Cs$_{3}$U$_{2}$Ge$_{2}$O$_{11}$ (space group P2$_{1}$/c, no. 14)
functional: HSE
computed direct gap E$_{g}$^dir: 3.10 eV

Ba$_{20}$As$_{11}$ (space group P$\bar{1}$, no. 2)
functional: r2SCAN+rVV10
V/N: 41.9 A^3/atom

C8H11N9O5 (space group P21/m)
functional: r2SCAN+rVV10
2p-projected electron count per C site in the occupied bands: 2.4
occupied C 2p band centre relative to the VBM: -5.08 eV
1s-projected electron count per H site in the occupied bands: 0.6
occupied H 1s band centre relative to the VBM: -5.17 eV
2p-projected electron count per O site in the occupied bands: 4.6
occupied O 2p band centre relative to the VBM: -3.08 eV

ordered Mg$_{0.5}$Hg$_{0.25}$Zn$_{0.25}$Se (space group I$\bar{4}$2m, no. 121)
functional: r2SCAN+rVV10
electron DOS effective mass: 0.16 m_0
effective density of states in the conduction band at 300 K: 1.5e+18 cm^-3
energy separation to the next conduction band: 1.89 eV
effective mass of holes: 0.91 m_0
m*$_{DOS}$,h: 2.1 m_0
effective DOS N$_{v}$ (T = 300 K): 7.6e+19 cm^-3

yttrium orthoborate (space group P$\bar{1}$, no. 2)
functional: r²SCAN
modulus of rigidity: 60.0 GPa
modulus of elasticity in tension: 153 GPa
Poisson ratio: 0.28
crystal density: 4.41 g/cc
hydrostatic bulk modulus: 90.6 GPa
A$_{U}$: 2.5
experiment: YBO3 (monoclinic pseudo-vaterite, C2/c): bulk modulus 164 GPa (high-pressure powder XRD)

MnPaAsO$_{6}$ (space group P$\bar{3}$1c, no. 163)
functional: r2SCAN+U
As–O nearest-neighbor distance: 1.85 angstrom
Pa–O nearest-neighbor distance: 2.19 angstrom
Mn–O nearest-neighbor distance: 2.25 angstrom

KBaPO4 (space group Pnma)
functional: r²SCAN
modulus of rigidity: 31.1 GPa
modulus of elasticity in tension: 79.7 GPa
Poisson ratio: 0.28
crystal density: 4.13 g/cc
hydrostatic bulk modulus: 61.0 GPa
A$_{U}$: 0.13
experiment: KBaPO4 (Pnma): density 4.14 g/cm³ (Eu-doped)

ordered CdTe$_{0.25}$Se$_{0.25}$S$_{0.5}$ (space group I$\bar{4}$2m, no. 121)
functional: HSE
computed bandgap energy: 1.59 eV

Nd$_{2}$Zn$_{5}$Sn (space group Cmcm, no. 63)
functional: r²SCAN
interband ε$_{2}$ at 0.5 eV: 63
interband ε$_{2}$ at 0.75 eV: 42
interband ε$_{2}$ at 1 eV: 32
interband ε$_{2}$ at 1.25 eV: 29
interband ε$_{2}$ at 1.5 eV: 26
interband ε$_{2}$ at 2 eV: 17

K$_{2}$BaNpS$_{4}$ (space group P2/m, no. 10)
functional: r2SCAN+rVV10
computed direct gap E$_{g}$^dir: 0.95 eV
computed fundamental gap including spin–orbit effects: 0.96 eV

NiCu5Zn6 (space group Cmmm)
functional: r²SCAN
V/N: 12.3 A^3/atom

groutite (manganese(III) oxide hydroxide)
functional: r2SCAN+U
Curie–Weiss θ: -162 K